When MoIrSi (F-43m) is calculated with DFT-LDA, the average volume per atom is 16.0 Å³ per atom.
When CuCo (Pmm2) is calculated with GGA-PBE, the net magnetic moment μ is 0.77 μ_B/atom.
We ran GGA-PBEsol on RuCo3GeSi3 (R3) (+1.5% biaxial strain in the (0001) plane) (remark: doubtful) and found that its strain component in the direction normal to (0001) is -1.241 %.
We ran GGA-PBEsol on cadmium metastannate (CdSnO<sub>3</sub>) (Cm) and found that its length of lattice vector a is 14.06 Å, its cell parameter along the b axis is 3.220 Å, its cell length c is 5.544 Å, its density is 7.388 g cm⁻³, its average nearest-neighbor distance ⟨d<sub>NN</sub>⟩ is 2.090 Å and its conventional-cell β is 91.03 °. As measured, CdSnO3 (perovskite type, Pnma) has a density of 7.615 g/cm³ (X-ray cell volume).
We ran GGA-PBE on WMoYCsO<sub>8</sub> (P3m1) (in the CsScMoWO<sub>8</sub> lattice) and found that its average nearest-neighbor distance ⟨d<sub>NN</sub>⟩ is 1.933 Å and its Y-site bond length averaged over the 6 nearest neighbours is 2.231 Å.
When vanadium dioxide (VO<sub>2</sub>) (P2<sub>1</sub>/c) (in the HfO<sub>2</sub> lattice) is calculated with GGA-PBE, the DOS near E<sub>F</sub> (about ±0.4 eV) is 0.393 states/eV per atom, the spin polarization near the Fermi level is 94.08 % and the maximum spin magnetic moment on a single atom is 1.185 Bohr magnetons.
When an isolated sheet of GeSSe (ε<sub>biax</sub> = -1.5% in plane) is calculated with MACE-MPA-0 (machine-learned potential), the lowest q = 0 optical phonon frequency ν<sub>opt</sub> (minus sign if imaginary) is 128.0 cm⁻¹.
When hexagonal close-packed ruthenium (sheared by +2.25% between the [0001] and [1-100] axes) is calculated with EAM (force field) (remark: without LO-TO splitting), the highest Γ-point phonon frequency is 317 cm⁻¹.
We ran r²SCAN on tin(II) telluride (SnTe) (P6<sub>3</sub>/mmc) and found that its average volume per atom is 40.5 Å³ per atom. In experiments on SnTe (Fm-3m), the volume is 31.11 Å³/atom (diffraction).
We ran GGA-PBE on Ni<sub>5</sub>Pt<sub>6</sub>Mn (P4/mmm) and found that its length of lattice vector a is 2.738 Å, its cell length c is 21.83 Å, its density is 15.41 g cm⁻³ and its average nearest-neighbor distance ⟨d<sub>NN</sub>⟩ is 2.650 Å.
When HfMgSi (P6<sub>3</sub>/mmc) is calculated with WC (remark: without LO-TO splitting), the highest Γ-point phonon frequency is 394 cm⁻¹.
We ran r2SCANh on BiMn<sub>2</sub>Cl (P3m1) (at 6 gigapascals) and found that its net magnetic moment μ is 0.03 μ_B/atom.
We ran PBE+D3(BJ) on ordered SnS<sub>1.25</sub>Se<sub>0.75</sub> (P3m1) (-1.5% equibiaxial strain in (0001)) and found that its strain component in the direction normal to (0001) is 1.175 %.
When ZrHfCN (P3m1) is calculated with PET-MAD-S 1.6 (machine-learned potential), the lowest q = 0 optical phonon frequency ν<sub>opt</sub> (minus sign if imaginary) is 151.3 cm⁻¹.
We ran r²SCAN on perovskite lanthanum lutetium oxide (remark: doubtful: it includes the strain energy of another functional's geometry) and found that its heat of formation is -3.94 eV per atom.
When tetragonal perovskite BTO (-1.5% equibiaxial strain in (100)) is calculated with GGA-PBE, the average volume per atom is 13.1 Å³ per atom. Experimentally, unstrained BaTiO3 (P4mm) has a volume of 12.85 Å³/atom (diffraction).
When WTaC<sub>2</sub> (P4/mmm) (in the TaNbC<sub>2</sub> lattice) is calculated with GGA-PBE, the C13 is 110.8 GPa, the C33 is 666.4 GPa, the C44 is 154.9 GPa, the Voigt-Reuss-Hill Poisson ratio ν<sub>VRH</sub> is 0.242, the longitudinal sound speed in the polycrystalline material is 6.150 km/s and the transverse acoustic velocity v<sub>T</sub> in polycrystalline form is 3.590 km/s.
We ran GGA-PBEsol on TiZrLaKO<sub>6</sub> (F-43m) (remark: doubtful) and found that its hole effective mass m<sub>h</sub>* harmonically averaged over directions is 1.297 m₀.
When an isolated sheet of SnGePCl (ε<sub>biax</sub> = +0.75% in plane) is calculated with LAK, the electron affinity χ is 4.17 eV.
When ordered Cd<sub>0.5</sub>Mg<sub>0.5</sub>S<sub>0.5</sub>Se<sub>0.5</sub> (Pmm2) is calculated with GGA-PBE, the electron effective mass m* is 0.17 m₀.
We ran GGA-PBEsol on BiK<sub>3</sub>O<sub>3</sub> (P2<sub>1</sub>3) and found that its average volume per atom is 20.8 Å³ per atom.
We ran BLYP on NbN (Fm-3m) and found that its bulk modulus K is 276 GPa. Measurements on it find a bulk modulus of 292 GPa (single crystal, from measured single-crystal elastic constants).
We ran GGA-PBE on ordered Ge<sub>0.75</sub>Si<sub>0.25</sub>O<sub>2</sub> (C2) (-0.8% equibiaxial strain in (010)) and found that its ε(0) is 5.2.
When ordered W<sub>0.5</sub>Mo<sub>0.5</sub>S<sub>1.75</sub>Se<sub>0.25</sub> (P3m1) (-1% equibiaxial strain in (0001)) is calculated with PBE+D3(BJ), the average volume per atom is 17.3 Å³ per atom.
When AlGa<sub>2</sub>PAs<sub>2</sub> (P3m1) is calculated with r2SCAN+D3(BJ), the computed smallest valence-to-conduction band gap at the same k-point is 1.640 eV.
We ran GGA-PBE on chromium nitride (CrN) (P6<sub>3</sub>/mmc) (in the MoN lattice) and found that its net magnetic moment μ is 0.32 μ_B/atom.
When MgNiH2 (P4/mmm) (+2% biaxial strain in the (001) plane) is calculated with GGA-PBEsol, the average volume per atom is 8.5 Å³ per atom.
When BaSr2Zr3O9 (P-3m1) (on the lattice of BaSr2Ti3O9) is calculated with MACE-MPA-0+D3(BJ) (machine-learned potential), the lowest q = 0 optical phonon frequency ν<sub>opt</sub> (minus sign if imaginary) is -243.6 cm⁻¹.
When AgMo (P4/mmm) (+1.2% equibiaxial strain in (001)) is calculated with PET-OMat-S (machine-learned potential), the strain energy per atom is 4.053 meV atom⁻¹ and the avg. in-plane stress (+ = tension) is 3.192 GPa.
We ran DFT-LDA on WHfO<sub>5</sub> (I4mm) and found that its electron effective mass m* is 0.42 m₀.
When Ni<sub>3</sub>PtSi<sub>4</sub> (Pmc2<sub>1</sub>) (uniaxial strain ε = +2% along [100]) is calculated with LDA (VWN), the computed band gap E<sub>g</sub> is 0.00 eV.
When PbRbI<sub>2</sub>Br (Pmmm) (at 1.5 gigapascals) is calculated with PET-OMAD-S+D3(BJ) (machine-learned potential), the average volume per atom is 37.4 Å³ per atom.